Computed values

HSE06 predicts that rhombohedral LuGd$_7$Si$_6$O$_{24}$ [R3] has a cell volume per atom of 12.9 Å³/atom. r²SCAN+rVV10 gives MgNi8Zn11Ge4 [Cm] a cell volume per atom of 13.0 Å³/atom. r²SCAN+rVV10 gives orthorhombic Al$_3$AsTe$_3$ [C222$_1$] a cell volume per atom of 28.7 Å³/atom. r2SCAN predicts that cubic Ni$_{22}$Y$_7$ [Fm$\bar{3}$m] has a cell volume per atom of 14.4 Å³/atom. r²SCAN+rVV10 predicts that tetragonal GaY$_5$Te$_4$ [I4/m] has a cell volume per atom of 28.5 Å³/atom. r2SCAN predicts that ZnNb4S8 [F-43m] has a cell volume per atom of 19.4 Å³/atom. r²SCAN+rVV10 gives hexagonal Pb$_3$Ba$_5$ [P6$_3$/mcm] a cell volume per atom of 45.1 Å³/atom. r²SCAN+rVV10 predicts that rhombohedral In$_{31}$MnAs$_{31}$Se [R3m] has a cell volume per atom of 28.1 Å³/atom. r2SCAN gives monoclinic InIr$_3$Ni$_2$Ba$_4$ [P2/m] a cell volume per atom of 31.1 Å³/atom. r2SCAN predicts that Ag3CdAl2 [P-6m2] has a cell volume per atom of 17.2 Å³/atom. r2SCAN gives hexagonal MgSe [P6$_3$/mmc] a cell volume per atom of 20.4 Å³/atom. r2SCAN gives monoclinic Zn$_2$Y$_{11}$SrS$_{10}$ [C2/m] a cell volume per atom of 22.2 Å³/atom. r2SCAN gives tetragonal Fe$_4$KB$_4$ [P4$_2$/n] a cell volume per atom of 11.1 Å³/atom. r²SCAN+rVV10 predicts that monoclinic Th$_3$GdLaCa$_3$Br$_{24}$ [Pm] has a cell volume per atom of 29.5 Å³/atom. r²SCAN+rVV10 gives tetragonal ordered Mg$_{0.2}$Hg$_{0.8}$Se$_{0.1}$S$_{0.9}$ [P$\bar{4}$m2] a cell volume per atom of 25.2 Å³/atom. r2SCAN predicts that cubic Ca$_3$TeO$_6$ [Ia$\bar{3}$] has a cell volume per atom of 14.0 Å³/atom. LAK predicts that Sr21Zn41Si3P40 [P1] has a cell volume per atom of 21.2 Å³/atom. HSEsol predicts that monoclinic Zn$_{12}$Sr$_5$TlO$_{18}$ [Pm] has a cell volume per atom of 12.1 Å³/atom. r²SCAN+rVV10 gives hexagonal ZnRbP [P6$_3$/mmc] a cell volume per atom of 25.6 Å³/atom. r2SCAN predicts that K6Ir2O9 [P21/c] has a cell volume per atom of 17.6 Å³/atom. r2SCAN gives orthorhombic ordered Hf$_{1.5}$Ti$_{0.5}$O$_3$ [Cmm2] a cell volume per atom of 10.6 Å³/atom. r²SCAN+rVV10 gives MnP-type PdSi a cell volume per atom of 14.6 Å³/atom. In the lab, it shows a volume of 14.51 Å³/atom (diffraction). r2SCAN predicts that tetragonal Cd$_2$AgBS$_4$ [I$\bar{4}$2m] has a cell volume per atom of 20.6 Å³/atom. r²SCAN+rVV10 predicts that orthorhombic MoTaCsSe$_2$S$_2$ [Pmm2] has a cell volume per atom of 24.6 Å³/atom. HSE06 gives monoclinic GeTeO$_4$ [P2$_1$/m] a cell volume per atom of 16.0 Å³/atom. PBEsol gives orthorhombic Ru$_3$Th [Cmcm] a cell volume per atom of 17.4 Å³/atom. r²SCAN+rVV10 predicts that tetragonal Be$_2$SiS$_4$ [I$\bar{4}$] has a cell volume per atom of 16.7 Å³/atom. r²SCAN+U predicts that orthorhombic RhNi$_{15}$Mg$_8$O$_{24}$ [Cmm2] has a cell volume per atom of 9.3 Å³/atom. r2SCAN predicts that pyrite-type PtO$_2$ has a cell volume per atom of 9.9 Å³/atom. r²SCAN+rVV10 predicts that trigonal NiY$_2$SiCl$_2$ [P3m1] has a cell volume per atom of 22.3 Å³/atom. r²SCAN+D4 predicts that Sc4Hf5Ge8Se24 [Cm] has a cell volume per atom of 24.9 Å³/atom. r2SCAN predicts that BaHfSi3O9 [P-6c2] has a cell volume per atom of 14.2 Å³/atom. In experiments on it, the volume is 14.20 Å³/atom (diffraction).